Computed values

formula	symmetry	case	functional	remark	volume per atom [Å^3/atom]	experiment
RbSrFe$_{4}$As$_{4}$	No. 12	-	PBEsol	-	18.7	-
In$_{6}$PAs$_{5}$	No. 156	biaxially strained by +2.4% in the (0001) plane	PBEsol	-	28.6	-
Ge4SiC3	P3m1	-	PBEsol	-	14.8	-
Y$_{5}$Ni$_{2}$Bi	No. 140	-	PET-OMat-S (machine-learned potential)	-	25.2	-
CaZn$_{2}$Sb$_{2}$	No. 164	-	PBEsol	-	24.8	volume 25.50 Å³/atom (diffraction)
ZrTiO4	Pc	-2.4% biaxial strain in the (010) plane	LDA	-	10.4	-
GaAlPAs	Pmm2	-0.5% biaxial strain in the (001) plane	MACE-MPA-0 (machine-learned potential)	-	22.0	-
GeFCl	No. 129	-	r2SCAN	-	17.2	-
SrAl$_{2}$TiO$_{6}$	No. 121	-	PBEsol	-	9.9	-
PtCuSn$_{2}$	No. 164	biaxially strained by +1% in the (0001) plane	LDA	-	18.8	-
PdAu	No. 166	biaxially strained by +0.5% in the (0001) plane	PET-MAD-S 1.6 (machine-learned potential)	-	16.4	-
SnGeSb$_{2}$Te$_{5}$	No. 1	P1 ordering, 56% unlike pairs	SevenNet-l3i5 (machine-learned potential)	-	33.4	-
scheelite-type YTaO$_{4}$	-	-	PET-OMAD-S (machine-learned potential)	-	12.1	YTaO4 (P2/c): volume 12.25 Å³/atom (diffraction)
LuAl$_{3}$O$_{6}$	No. 146	-	SCAN	-	9.4	-
TaP	No. 109	-2.4% axial strain in the [100] direction	LDA	-	15.1	-
Cu$_{2}$CdSnO$_{4}$	No. 107	-	optB88-vdW	-	12.6	-
Bi	No. 129	P = 1.5 GPa	LDA	doubtful	31.9	Bi (R-3m) at ambient pressure: volume 35.07 Å³/atom (78 K, diffraction)
In$_{3}$AlP$_{3}$As	No. 38	P = 3 GPa	PBE	-	19.9	-
InScZnO$_{4}$	No. 160	-1.5% axial strain in the [1-100] direction	MACE-MPA-0+D3(BJ) (machine-learned potential)	-	12.8	-
Co4GeTi	P-6m2	-	SevenNet-l3i5 (machine-learned potential)	-	11.8	-
ordered Si$_{0.5}$Ge$_{0.5}$	No. 44	biaxially strained by -0.5% in the (010) plane	GFN1-xTB (tight binding)	-	23.0	-
In3AlN4	C2/m	-1% uniaxial strain along [010]	GFN1-xTB (tight binding)	-	13.3	-
SnGe3	P63mc	-	PET-MAD-S 1.6 (machine-learned potential)	-	26.1	-
Ge$_{3}$Si$_{2}$C$_{3}$	No. 6	biaxially strained by +1.6% in the (100) plane	GFN1-xTB (tight binding)	-	15.0	-